Calculated properties

Within HSE06, Al2PAs (P3m1) (biaxial ε∥ = -2.4%, (0001) plane) is found to have an average volume per atom of 20.8 Å³ per atom.
Within PET-OMat-S (machine-learned potential), zinc-blende SnGe (biaxial ε∥ = +3%, (001) plane) is found to have an average volume per atom of 30.9 Å³ per atom.
Cu5In (C2/m) (biaxial ε∥ = -3%, (001) plane) was studied in PET-OMat-S (machine-learned potential), where its average volume per atom equals 13.0 Å³ per atom.
Within PBEsol, lanthanum niobate (I4_1/amd) is found to have an average volume per atom of 16.2 Å³ per atom. When LaNbO4 (C2/c) is measured, the volume is 13.95 Å³/atom (diffraction).
Within revTPSS, TiSi4C5 (I-4) (biaxial ε∥ = +1.2%, (001) plane) is found to have an average volume per atom of 11.0 Å³ per atom.
Within MACE-MPA-0 (machine-learned potential), ZrMoP (P-62m) is found to have an average volume per atom of 15.9 Å³ per atom.
Within r2SCAN+D3(BJ)-ATM, barium metal (Cmcm) is found to have an average volume per atom of 62.7 Å³ per atom. In experiments on Ba (Im-3m), the volume is 62.50 Å³/atom (5 K, diffraction).
Within MACE-MPA-0 (machine-learned potential), CaFe2SiP (I4mm) is found to have an average volume per atom of 14.8 Å³ per atom.
BaSrTa2N2Se4 (I4mm) was studied in SevenNet-0 (machine-learned potential), where its average volume per atom equals 23.5 Å³ per atom.
Sc3CoAu2 (P4/mmm) was studied in HSE06, where its average volume per atom equals 18.5 Å³ per atom.
Within r2SCAN, SnGe3Te4 (R3m) is found to have an average volume per atom of 29.6 Å³ per atom.
Within MACE-MPA-0 (machine-learned potential), PbZn3O4 (P-4m2) is found to have an average volume per atom of 14.5 Å³ per atom.
Sc3TaO (Pm-3m) was studied in r2SCAN+D3(BJ), where its average volume per atom equals 17.0 Å³ per atom.
RbBaSb (P4/nmm) was studied in PET-OMat-S+D3(BJ) (machine-learned potential), where its average volume per atom equals 49.9 Å³ per atom.
alpha′-Ag3In (Pm-3m) (+1% uniaxial strain along [111]) was studied in LAK (remark: doubtful: the k-mesh, or the interpolation on it, may be too coarse), where its average volume per atom equals 20.5 Å³ per atom. In experiments on unstrained Ag3In (Pm-3m), the volume is 17.79 Å³/atom (diffraction).
zirconium dioxide (P4_2/nmc) (uniaxial [100] strain of +1%) was studied in LAK, where its average volume per atom equals 11.7 Å³ per atom. Measurements on unstrained ZrO2 (P42/nmc) find a volume of 11.16 Å³/atom (diffraction).
CH2N4 (P1) was studied in PET-OMAD-S+D3(BJ) (machine-learned potential), where its average volume per atom equals 10.1 Å³ per atom.
Within SCAN+rVV10, MgY3N (Pm-3m) is found to have an average volume per atom of 22.9 Å³ per atom.
AuCu5Ga2 (I4/mmm) was studied in MACE-MPA-0 (machine-learned potential), where its average volume per atom equals 13.6 Å³ per atom.
Within LDA, Pb2Mn2S3Te (Pm) is found to have an average volume per atom of 24.1 Å³ per atom.
Within vdW-DF-cx, Y2RuZn (P4/mmm) is found to have an average volume per atom of 20.4 Å³ per atom.
Within PBEsol, Pt (Fm-3m) is found to have an average volume per atom of 15.0 Å³ per atom. In the lab, it shows a volume of 15.09 Å³/atom (diffraction).
Within PET-OMAD-S (machine-learned potential), MgWSe4 (P2/c) is found to have an average volume per atom of 23.1 Å³ per atom.
Within PBEsol, Cu2ZnI4 (I-42m) (+1% uniaxial strain along [100]) is found to have an average volume per atom of 29.9 Å³ per atom.
BeLiVO4 (I-4) (biaxial ε∥ = +0.75%, (100) plane) was studied in SevenNet-0 (machine-learned potential), where its average volume per atom equals 11.8 Å³ per atom.
InGaAsSb (I2_12_12_1) was studied in PBEsol, where its average volume per atom equals 28.3 Å³ per atom.
PtSSe (C2/m) was studied in rVV10, where its average volume per atom equals 22.1 Å³ per atom.
Within r2SCAN, Fr2RbBiH6 (Fm-3m) is found to have an average volume per atom of 24.6 Å³ per atom.
Within PBEsol, InGa2N2Sb (Cm) is found to have an average volume per atom of 18.9 Å³ per atom.
MgZnO2 (P4/nmm) (under an applied pressure of 4 GPa) was studied in rigid-ion Morse (force field), where its average volume per atom equals 9.1 Å³ per atom.
Mg2Cd4S3Se3 (Cm) was studied in PBEsol, where its average volume per atom equals 20.3 Å³ per atom.
tin(IV) nitride (R-3m) was studied in BEEF-vdW, where its average volume per atom equals 13.8 Å³ per atom.